HfCo2Si2 (space group I4/mmm) was studied in r²SCAN, where its bulk modulus K equals 207 GPa.
CrGeO4 (space group I41md) was studied in r2SCAN+U, where its bulk modulus K equals 255 GPa.
CuCdGaS3 (space group Cm) was studied in r²SCAN, where its bulk modulus K equals 74 GPa.
Sc2IrO6 (space group P321) was studied in r²SCAN, where its bulk modulus K equals 172 GPa.
Within r2SCAN+rVV10, Hg2SnSe4 (space group I-4) is found to have a bulk modulus K of 35 GPa.
Within r²SCAN, Sr3SbBO3 (space group P63/mmc) is found to have a bulk modulus K of 57 GPa.
Within r²SCAN, orthorhombic ZnSiN2 is found to have a bulk modulus K of 212 GPa.
Within r²SCAN, Cu2GaS3 (space group Cc) is found to have a bulk modulus K of 86 GPa.
Within r²SCAN, ThRu2B2 (space group Fddd) is found to have a bulk modulus K of 202 GPa.
Rb2KAsF6 (space group Fm-3m) was studied in r²SCAN, where its bulk modulus K equals 38 GPa.
CuCdF4 (space group P2_1/c) was studied in r2SCAN+U, where its bulk modulus K equals 63 GPa.
Within r²SCAN, SrAlIO6 (space group P312) is found to have a bulk modulus K of 108 GPa.
Within r²SCAN, Sr2LaIrO6 (space group R-3) is found to have a bulk modulus K of 130 GPa.
Sc4GeSe3 (space group I4/mmm) was studied in r2SCAN+rVV10, where its bulk modulus K equals 88 GPa.
La3BiO7 (space group Cmcm) was studied in r²SCAN, where its bulk modulus K equals 135 GPa.
C40 VSi2 (space group P6422) was studied in r²SCAN, where its bulk modulus K equals 188 GPa. In experiments on it, the bulk modulus is 167.2 GPa (single crystal, Hill average of measured single-crystal elastic constants).